According to PBE, HgIn2As2Br2 [C2] (+1.12% shear strain between [001] and [010]) (remark: doubtful) has a reciprocal of the direction-averaged inverse hole effective mass of 1.121 m_0.
According to SCAN, Ti3Ta2NbC6 [P3m1, no. 156] (+2.4% biaxial strain parallel to (0001)) has a density of states N(E) averaged over approximately EF ± 0.4 eV of 0.279 states/eV per atom.
According to PBEsol, InGa3Sb3As [P3m1, no. 156] has a ΔHf of -0.10 eV/atom.
According to r2SCAN, h-MgO [P63/mmc] (at 8 GPa) (remark: without LO-TO splitting) has a highest-frequency Γ mode without LO–TO splitting of 592 cm⁻¹. Experiment gives MgO (rocksalt, Fm-3m) at ambient pressure a highest zone-centre phonon of 396.5 cm⁻¹ (single crystal, 295 K, infrared reflectance).
According to PBE, ordered AlAs0.5Sb0.5 [P-4m2, no. 115] has a calculated density of 3.888 g/cc, a mean nearest-neighbour (NN) spacing of 2.575 Å, a unit-cell parameter a of 4.236 Å, a c of 11.93 Å and an Al-site bond length averaged over the 4 nearest neighbours of 2.592 Å.
At the PBE+D3 level, BiSb3Se4Te2 [Pm, no. 6] (-3% biaxial strain parallel to (001)) shows a reciprocal of the direction-averaged inverse hole effective mass of 0.184 m_0, a strain energy per atom of 13.62 meV/atom and a mean in-plane stress (negative in compression) of -2.444 GPa.
According to SevenNet-l3i5 (machine-learned potential), ScNaZr2O6 [I-42m, no. 121] (remark: without LO-TO splitting) has a highest-frequency Γ mode without LO–TO splitting of 803 cm⁻¹.
According to PBEsol, Pb2ZrTiO6 [P4mm] (-2% biaxial strain in the (100) plane) has a reciprocal of the direction-averaged inverse hole effective mass of 0.503 m_0, a strain energy per atom of 8.037 meV/atom and a mean in-plane stress (negative in compression) of -4.636 GPa.